First-principles data

Q: What does HSE06 give for In5AlP4As2 (No. 156) ((0001) in-plane biaxial strain of +2.4%, no out-of-plane cell relaxation)?
A: The computed smallest direct gap is 1.042 eV, the energy relative to the unstrained cell is 14.48 meV/atom and the mean in-plane stress, positive in tension is 3.575 GPa.

Q: What does r2SCAN give for MnPtNi4 (No. 65) (-1.5% [100] uniaxial strain)?
A: The lowest optical phonon at the zone centre (negative if imaginary) is 131.5 cm⁻¹.

Q: What does HSE06 give for Pb3GeS4 (No. 38) (using the Pb3SnS4 cell parameters)?
A: The computed smallest direct gap is 1.693 eV.

Q: What does SevenNet-0 (machine-learned potential) give for Sr2RuInO6 (No. 225) (remark: not the ground state)?
A: The formation energy is -1.91 eV/atom.

Experiment gives LiRuIn2 (Fm-3m) a volume of 16.69 Å³/atom (diffraction).
Task: estimate the MACE-MPA-0 (machine-learned potential) result for LiRuIn2 (Fm-3m).
Answer: volume 17.2 Å³/atom

Task: estimate the PBEsol result for ScBiO3 (No. 9) ((001) biaxial strain, ε = +1.5%).
Answer: computed smallest direct gap 2.796 eV

Q: What does r2SCAN give for Zn3S2Se (No. 160)?
A: The volume is 20.6 Å³/atom.

Task: estimate the r2SCAN result for Sr2H2BrI (No. 99) (remark: without LO-TO splitting).
Answer: highest zone-center phonon 920 cm-1

Q: What does PBEsol give for LiLa2CuO2Te2 (P-4m2) (remark: doubtful: two programs disagree under PBEsol)?
A: The birefringence (extraordinary less ordinary index) is -0.148.

Q: What does r2SCAN give for CoNi3Si8 (No. 221) (-2.25% [110] uniaxial strain)?
A: The volume is 12.7 Å³/atom.

Task: estimate the PET-MAD-S 1.6+D3(BJ) (machine-learned potential) result for Sn2GeSiO8 (No. 65) (remark: without LO-TO splitting).
Answer: highest zone-center phonon 839 cm-1

Q: What does SevenNet-0+D3(BJ) (machine-learned potential) give for IrSnS (No. 14)?
A: The shear modulus (Hill average) is 32.73 GPa, the Young's modulus (Hill average) is 90.82 GPa, the Poisson's ratio (Hill average) is 0.388, the longitudinal speed of sound in a polycrystal is 4.173 km/s, the transverse speed of sound in a polycrystal is 1.789 km/s and the elastic Debye temperature is 227.3 K.

Q: What does MS2 give for Ta2RuAl (No. 71)?
A: The density of states within about 0.2 eV of the Fermi level is 0.655 states/eV per atom and the mean Fermi velocity is 4.002 10⁵ m/s.

Q: What does r2SCAN+D3(BJ) give for Al3PAsSb (No. 20)?
A: The hole mass (harmonic mean over directions) is 0.331 m_e.

Q: What does r2SCAN give for zinc-blende beryllium sulphide ((111) biaxial strain, ε = -1%)?
A: The energy relative to the unstrained cell is 2.276 meV/atom and the mean in-plane stress, positive in tension is -2.459 GPa.

Q: What does PET-OMat-S (machine-learned potential) give for CuAu-ordered GaAlN2 (No. 115)?
A: The mean lattice thermal conductivity at 300 K is 124.4 W/(m K), the lattice thermal conductivity across the c axis at 300 K is 138.8 W/(m K), the lattice thermal conductivity along the c axis at 300 K is 95.50 W/(m K) and the mean lattice thermal conductivity at 300 K with a single isotope of each element is 132.5 W/(m K).